Simulation summary

| crystal | symmetry | case | measured | method | remark | result |
|---|---|---|---|---|---|---|
| SrLaCoH6 | F-43m | (110) facet, film thickness 7.7 Å | - | DFT (LDA) | doubtful: it includes the strain energy of another functional's geometry | surface energy per unit area 1.0 J/m2 |
| CaRhSiN | P4/nmm | - | - | DFT-r2SCAN | - | cell length a 3.888 Å; unit-cell parameter c 8.271 Å |
| Ca2MnI6 | - | point defect Cu_Mn in a sheet, 1 out of 4 | - | DFT-r2SCAN | - | cell length a 7.609 Å; thickness excluding van der Waals radii 3.451 Å; mean dopant-site bond length (CN = 6) 2.861 Å; per-atom area change ΔA/A_0 -0.425 % |
| ZnAlAsSe | R3m | - | - | MACE-MPA-0 (machine-learned potential) | - | minimum optical phonon frequency ω_min at the Γ point (imaginary modes negative) 69.07 1/cm |
| HfNi2Si2 | I4/mmm | point defect Ag_Hf, 1 out of 5 | - | DFT-HSE06 | doubtful: it includes the strain energy of another functional's geometry | ΔE_sub 3.7 eV |
| Y2CI2 | R-3m | neutral Y vacancy, 35-atom cell | - | DFT-r2SCAN | - | total spin magnetic moment of the cell 3 μ_B; maximum local spin moment 0.606 μ_B |
| In2Ga3PAs4 | Cm | point defect Al_In (next to 3 As and 1 P), 1 out of 6 | - | DFT-PBEsol | - | calculated width of the largest electronic gap close to E_F 0.313 eV; calculated electronic gap between occupied and empty levels 0.313 eV |
| HfTiV3Mo2 | C2/m | - | - | DFT-HSE06 | doubtful: the reference from which the result counts may be unsound | mixing energy relative to Ti2V3Mo2 and Hf2V3Mo2 in the R-3m structure 11.75 meV atom⁻¹ |
| KRuO4 | I41/a | (001) surface, 12.6 Å film | - | DFT-r2SCAN | - | vacuum work function 5.3 eV |
| wolframite-type ScNbO4 | - | (010) facet, film thickness 11.3 Å | ScNbO4 (P2/c): optical gap = 4.8 eV (from a fit with excitons, not a Tauc plot, at room temperature, by diffuse reflectance, on a powder) | DFT-r2SCAN | - | calculated lowest direct bandgap 4.192 eV |
| Ti4V2C3N3 | P3m1 | neutral point defect C_i, 48 atoms per supercell, pure elements as reference | - | PET-OMat-S (machine-learned potential) | - | formation enthalpy 5.1 eV |
| wurtzstannite Cu2ZnSiSe4 | - | point defect Fe_Zn, 1 out of 4 | - | DFT-r2SCAN | - | total spin magnetic moment of the cell 4 μ_B; maximum local spin moment 3.348 μ_B |
| CuAl2-type FeSn2 | - | point defect Nb_Fe, Nb doping level: 25% | - | DFT-r2SCAN | not the ground state | density of states within about 0.4 eV of the Fermi energy 0.550 states/eV per atom; spin polarisation near the Fermi level -5.43 %; total spin magnetic moment of the cell 6.054 μ_B; maximum local spin moment 2.621 μ_B |
| SnGe5 | P63mc | point defect P_Ge (site 4 of 5), 1 out of 40 | - | r²SCAN+rVV10 | doubtful | ΔE_sub 0.5 eV |
| Mg3Cd2Zn3O8 | Pm | Li substituting for Zn (site 3 of 3), 1 in 6 | - | DFT-r2SCAN | - | ΔE_sub 1.4 eV |
| palmierite-type Sr3V2O8 | - | - | - | vdW-DF3-opt2 | doubtful | m_h* (harmonic average over directions) 2.179 mₑ |
| Rb2BaO2 | C2/m | point defect N_O, 1 out of 14 | - | DFT-HSE06 | doubtful: the moment doesn't fit the electron count, so bands are partly filled on this k-mesh | calculated width of the largest electronic gap close to E_F 0.354 eV; calculated electronic gap between occupied and empty levels 0.000 eV; total spin magnetic moment of the cell 1.5 μ_B; maximum local spin moment 1.681 μ_B |
| orthorhombic ZnGeN2 | Pna21 | Au substituting for Zn, 1 in 8 | undoped ZnGeN2 (orthorhombic, Pna21): band gap = 3.3 eV (direct) | DFT-HSE06 | - | calculated width of the largest electronic gap close to E_F 1.112 eV; calculated electronic gap between occupied and empty levels 1.038 eV; total spin magnetic moment of the cell 1 μ_B; maximum local spin moment 0.357 μ_B |
| CdPo | F-43m | (110) facet, film thickness 7.1 Å | - | DFT (LDA) | - | calculated bandgap energy 0.9 eV |
| La5Ru2Au | Fmmm | - | - | r²SCAN+SOC | - | density of states within about 0.4 eV of the Fermi energy 0.866 states/eV per atom |
| CdHg2Zn2Te5 | R3m | - | - | mBEEF | doubtful: the gap is so narrow that the bands may be inverted | average electron effective mass 0.03 mₑ |
| Pt4Cu5Ge | P-1 | (001) facet, film thickness 11.5 Å | - | N12 | - | vacuum work function 4.6 eV |
| TiAu4 | I4/m | (100) facet, film thickness 6.5 Å | - | PET-MAD-S 1.6 (machine-learned potential) | - | surface energy per unit area 1.6 J/m2 |
| InFeB2O6 | R-3 | Pb substituting for In, 1 in 4 | - | DFT (LDA) | not the ground state; doubtful: the moment doesn't fit the electron count, so bands are partly filled on this k-mesh | total spin magnetic moment of the cell 16.29 μ_B; maximum local spin moment 3.877 μ_B |